| compound | symmetry | system | observed | method | volume [Å³/atom] |
|---|---|---|---|---|---|
| FeK2F5 | P4/mmm, no. 123 | - | FeK2F5 (C2/m): volume = 15.10 Å³/atom (296 K, diffraction) | HSE06 | 17.9 |
| monoclinic Nb12O29 | - | -0.8% biaxial strain in the (100) plane | unstrained Nb12O29 (C2/m): volume = 13.96 Å³/atom (diffraction) | PBEsol | 13.8 |
| GaCr | I-4m2, no. 119 | - | GaCr (R-3m): volume = 13.78 Å³/atom (diffraction) | SevenNet-0 (machine-learned potential) | 14.9 |
| HgCdSSe | R3m, no. 160 | - | - | Stillinger-Weber (force field) | 26.4 |
| CoPbNaH6 | F-43m, no. 216 | - | - | AM05 | 10.3 |
| In2Lu6O | Fm-3m, no. 225 | +1% biaxial strain in the (001) plane | - | PBEsol | 22.6 |
| TlPt6Cr | P4/mmm, no. 123 | - | - | OFR2 | 15.6 |
| MgCdHg2Se4 | P3m1 | -1% biaxial strain in the (0001) plane | - | SOGGA | 27.5 |
| fluorite-type Al2Pt | - | - | volume = 17.20 Å³/atom (diffraction) | PBEsol | 17.0 |
| Ta4BC | P4/mbm | - | - | PBEsol | 13.0 |
| WPbCu6Se8 | F-43m, no. 216 | - | - | PET-OMAD-S (machine-learned potential) | 22.2 |
| Al6Zn2Fe | P-62m, no. 189 | +0.5% biaxial strain in the (0001) plane | - | PBEsol | 14.8 |
| ScSb | Pm-3m, no. 221 | - | ScSb (Fm-3m): volume = 25.05 Å³/atom (diffraction) | r2SCAN | 23.8 |
| L12 TiPd3 | Pm-3m | -2.4% biaxial strain in the (111) plane | unstrained TiPd3 (Pm-3m): volume = 13.94 Å³/atom (diffraction) | mBEEF | 14.1 |
| PbSiGe2 | Amm2, no. 38 | +1.6% uniaxial strain along [100] | - | PET-OMat-S (machine-learned potential) | 27.4 |
| InAlW2Se8 | Cm, no. 8 | - | - | AM05 | 22.1 |